Crystal  Space group  System  Theory  Calculated band gap [eV]  measured
AlB2N3  No. 8  -  RS-DDH  4.4  -
In2SnGeTe6  P31m  -  BEEF-vdW  0.2  -
MgCd2ZnO4  R3m  -  HSE06  1.6  -
ZnCdGeSe4  No. 82  -  LDA  1.4  -
zinc-blende ZnSe  No. 216  -3% uniaxial strain parallel to [001]  evGW0@PBEsol  2.5  ZnSe (F-43m): band gap = 2.7 eV (p-type)
AlBP2  Pmn21  -  M11  5.5  -
ilmenite-type ZnSnO3  No. 148  -  r2SCAN+rVV10  2.2  band gap = 3.7 eV (powder, optical absorption)
CaCl2-type GeO2  -  4.5 GPa  AM05  1.9  GeO2 (rutile, P42/mnm) at ambient pressure: band gap = 4.6 eV (single crystal, spectroscopic ellipsometry)
AlBAsSb  No. 25  +4.5% uniaxial strain parallel to [001]  LDA  0.0  -
NbRh2  Fd-3m  -  SCAN  0.0  -
Nb2S  No. 129  +3% strain along [110], no Poisson relaxation  PBEsol+DMFT  0.0  -
Rb2NaInI4  No. 10  -  TPSSh  3.5  -